Hf2 P1 Zr2 in P3̄m1 | HSEsol | density of states within about 0.2 eV of the Fermi level 0.661 states/eV per atom
Au4 Si1 in I4̄2m, uniaxial [110] strain of -4.5% | DFT-LDA | density of states within about 0.2 eV of the Fermi level 0.132 states/eV per atom | uniaxial stress, positive in tension -4.003 GPa
Fe1 Ir7 in Fm3̄m, under 10 GPa pressure | GGA-PBEsol (remark: not the ground state; doubtful) | density of states within about 0.2 eV of the Fermi level 1.114 states/eV per atom
fluorite-type PtSn₂, +2% biaxial strain parallel to (111), zero out-of-plane strain | GGA-PBEsol | density of states within about 0.2 eV of the Fermi level 0.369 states/eV per atom | mean Fermi velocity 8.688 10⁵ m/s | energy relative to the unstrained cell 12.62 meV/atom | mean in-plane stress, positive in tension 4.332 GPa
Eu4 Pt1 in P2/m | AM05+U | density of states within about 0.2 eV of the Fermi level 0.707 states/eV per atom | spin polarisation near the Fermi level 23.32 % | largest spin moment on one atom 6.831 μB
Y2Sc2O in P4/mmm | HSE06 hybrid DFT | density of states within about 0.2 eV of the Fermi level 0.712 states/eV per atom
iron monoaluminide in Imma | r2SCAN+SOC | density of states within about 0.2 eV of the Fermi level 0.571 states/eV per atom | largest spin moment on one atom 2.378 μB | largest orbital moment on one atom, in size 0.054 μB [observed: FeAl (Pm-3m): ordered moment 0 μB (for Fe)]
C1 Si3 in P2/m | r2SCAN meta-GGA | density of states within about 0.2 eV of the Fermi level 0.176 states/eV per atom
cobalt monoboride in Pnma, under +4.5% shear between [001] and [010] | BEEF-vdW | density of states within about 0.2 eV of the Fermi level 0.259 states/eV per atom | energy relative to the unstrained cell 10.12 meV/atom | shear stress 9.221 GPa
Ga1 In3 Se2 Y4 in Pm | MS-B86bl | density of states within about 0.2 eV of the Fermi level 0.230 states/eV per atom
Mn1 Ni5 in Cmmm | OFR2 | density of states within about 0.2 eV of the Fermi level 0.865 states/eV per atom | spin polarisation near the Fermi level -42.11 % | largest spin moment on one atom 3.411 μB
Si2 W1 Zr1 in P2₁/m, at the lattice parameters of WTiSi₂ | HSE12s | density of states within about 0.2 eV of the Fermi level 0.216 states/eV per atom
Cu2 Hg1 Se3 Sn1 Te1 in Cm, under biaxial strain of -0.5% in the (010) plane | r2SCAN+D3(BJ)-ATM | density of states within about 0.2 eV of the Fermi level 0.054 states/eV per atom | energy relative to the unstrained cell 0.397 meV/atom | mean in-plane stress, positive in tension -0.487 GPa
HfNbTa2C4 in P2/m | GGA-PBEsol | density of states within about 0.2 eV of the Fermi level 0.325 states/eV per atom | shear modulus (Hill average) 223.4 GPa | Young's modulus (Hill average) 541.8 GPa | Poisson's ratio (Hill average) 0.212 | longitudinal speed of sound in a polycrystal 6.973 km/s | transverse speed of sound in a polycrystal 4.214 km/s
Ge3 Ti1 in I4/mmm, at the lattice parameters of TiGa₃ | rev-vdW-DF2 | density of states within about 0.2 eV of the Fermi level 0.567 states/eV per atom | mean Fermi velocity 4.625 10⁵ m/s
Ga2 Pd2 Y1 Zn1 in P3̄m1 | r2SCAN meta-GGA | density of states within about 0.2 eV of the Fermi level 0.393 states/eV per atom | Drude plasma energy (mean over directions) 5.495 eV | Drude plasma energy (in the basal plane) 5.996 eV | Drude plasma energy (along c) 4.320 eV | resistivity times mean free path, ρλ (mean over directions) 12.34 10⁻¹⁶ Ω m² | resistivity times mean free path, ρλ (in the basal plane) 10.57 10⁻¹⁶ Ω m²
Br6 Rb2 Ru1 in Fm3̄m | r2SCAN meta-GGA (remark: doubtful: the run may have ended in a false, metastable or unconverged electronic or spin state) | density of states within about 0.2 eV of the Fermi level 0.671 states/eV per atom
K2 La1 O6 Ru1 in Fm3̄m | SG4 | density of states within about 0.2 eV of the Fermi level 0.455 states/eV per atom
Sc2ZnAl in P4/mmm | SG4 | density of states within about 0.2 eV of the Fermi level 0.621 states/eV per atom | mean Fermi velocity 3.515 10⁵ m/s
CdCo2P2 in I4/mmm, +0.75% biaxial strain in the (100) plane | optB88-vdW | density of states within about 0.2 eV of the Fermi level 0.699 states/eV per atom | energy relative to the unstrained cell 1.012 meV/atom | mean in-plane stress, positive in tension 1.597 GPa
Al1 Au6 Mo1 in P4/mmm | r2SCAN+rVV10 (remark: not the ground state) | density of states within about 0.2 eV of the Fermi level 0.402 states/eV per atom | spin polarisation near the Fermi level -30.42 % | largest spin moment on one atom 2.637 μB
Pt1 Ru1 in Pmma, at the lattice parameters of RuRh | BEEF-vdW | density of states within about 0.2 eV of the Fermi level 1.543 states/eV per atom | mean Fermi velocity 3.041 10⁵ m/s
In1 Y2 Zn1 in P4/mmm, uniaxial [001] strain of +1.2% | HISS | density of states within about 0.2 eV of the Fermi level 0.503 states/eV per atom | mean Fermi velocity 5.014 10⁵ m/s | energy relative to the unstrained cell 0.788 meV/atom | uniaxial stress, positive in tension 0.841 GPa
Ni3Si in Pm-3m | HSE06 hybrid DFT | density of states within about 0.2 eV of the Fermi level 0.335 states/eV per atom | mean Fermi velocity 1.848 10⁵ m/s